DFT results

Crystal & Space group & System & expt. & Functional & Remark & V/N [A^3/atom] \\
\hline
GaSb & #63 & - & - & r²SCAN & doubtful: it relaxed to a cell whose proportions differ from the given one's by over 8% & 25 \\
bcc Nb & - & - & volume = 18.07 Å³/atom (diffraction) & BEEF-vdW & - & 18 \\
GaMnTiC & #187 & - & - & MACE-MPA-0 (machine-learned potential) & - & 12 \\
V2CTe & P63/mmc & - & - & HSE06 & - & 14 \\
MoV$_{2}$TiO$_{6}$ & #146 & - & - & MACE-MPA-0 (machine-learned potential) & doubtful: it relaxed to a cell whose proportions differ from the given one's by over 8% & 11 \\
In$_{4}$NSb$_{3}$ & #160 & at 4.5 GPa & - & r²SCAN & - & 28 \\
Y$_{2}$Ti$_{6}$N & #164 & at 1.5 GPa & - & GGA-PBEsol & - & 18 \\
BiSnIn & #107 & - & - & GGA-PBEsol & - & 28 \\
Fe$_{5}$Ge & #164 & no spin & - & mBEEF & - & 10 \\
CaAg$_{2}$Cl$_{4}$ & #12 & - & - & r²SCAN & - & 26 \\
In$_{2}$CaGeO$_{6}$ & #148 & R-3 order with 40% unlike pairs & - & MACE-MPA-0 (machine-learned potential) & - & 14 \\
BiCu$_{2}$SbS$_{2}$Cl$_{4}$ & #38 & - & - & PBEsol+D3(BJ) & - & 20 \\
A15 PtV$_{3}$ & - & at 6 GPa & PtV3 (Pm-3n) at ambient pressure: volume = 13.89 Å³/atom (diffraction) & TM & - & 13 \\
orthorhombic Sr$_2$LiAuIn$_4$ & Amm2, #38 & - & - & GGA-PBEsol & - & 25 \\
AlGa$_{5}$As$_{4}$Sb$_{2}$ & #156 & -2.4% biaxial strain in the (0001) plane & - & r²SCAN & - & 24 \\
TiHfC & #160 & - & - & r²SCAN & - & 15 \\
In$_{4}$NAs$_{3}$ & #156 & +2% uniaxial strain along [0001] & - & HSE06 & - & 25 \\
Ni$_{5}$Co$_{4}$Mo$_{3}$ & #123 & - & - & GGA-PBEsol & - & 11 \\
α-As$_{2}$Te$_{3}$ & #12 & -0.8% biaxial strain in the (100) plane & unstrained As2Te3 (C2/m): volume = 28.35 Å³/atom (300 K, diffraction) & rev-vdW-DF2 & - & 28 \\
SnInCu & #42 & - & - & GGA-PBEsol & - & 21 \\
Mn$_{2}$LaGeSi & #107 & - & - & PET-OMat-S (machine-learned potential) & - & 18 \\
Au$_{2}$Ni & #65 & Cmmm order & - & r²SCAN & - & 15 \\
wurtzite ZnS & - & +1.5% biaxial strain in the (11-20) plane & unstrained ZnS (P63mc): volume = 19.81 Å³/atom (diffraction) & Stillinger-Weber (force field) & - & 20 \\
Sn$_{2}$PbCaO$_{6}$ & #25 & at 12 GPa & - & GGA-PBEsol & - & 12 \\
Al$_{6}$Zn$_{6}$ScY$_{2}$ & #69 & +2.4% uniaxial strain along [001] & - & r2SCAN+rVV10 & - & 18 \\
Pb$_{3}$O$_{4}$ & #55 & - & Pb3O4 (P42/mbc): volume = 18.20 Å³/atom (293 K, diffraction) & r2SCAN+rVV10 & - & 16 \\
CaBeNH & P3m1 & - & - & r2SCAN+SOC & - & 10 \\
W3Co2Al3 & P-62m & - & - & HISS & - & 14 \\
Mn$_{3}$Nb$_{5}$ & #123 & - & - & GGA-PBEsol & - & 15 \\
C54 TiGe$_{2}$ & #70 & +1% uniaxial strain along [100] & unstrained TiGe2 (Fddd): volume = 15.97 Å³/atom (diffraction) & HSE06 & - & 16 \\
MnAl6Si2 & P-62m & - & - & GGA-PBEsol & - & 15 \\
KMgSbBr2Cl4 & C2 & - & - & PET-OMat-S (machine-learned potential) & - & 33 \\